With DFT-PBEsol, we obtain for a neutral O vacancy (V(O)) (site 2 of 3) in Si₂GeO₆ (C2, monoclinic) (supercell size: 36 atoms, reference: pure elements) a defect formation energy of 5.44 eV.
Calculations on Li2TaNbO6 (C2) with DFT-PBE yield a hole mass (harmonic mean over directions) of 1.594 m_e.
Calculations on D022 NbPd3 (I4/mmm) with PET-OMAD-S (machine-learned potential) yield a volume of 15.0 Å³/atom. Experiment gives NbPd3 (I4/mmm) a volume of 15.01 Å³/atom (diffraction).
With DFT-PBE, we obtain for a neutral O vacancy (V(O)) (next to 2 Al, 1 Ga and 1 In) in InGaAl₂O₆ (Cm, monoclinic) (supercell size: 30 atoms) a mean outward shift of the defect site's first shell of neighbours of -0.027 Å and a largest shift of a host atom of 0.316 Å.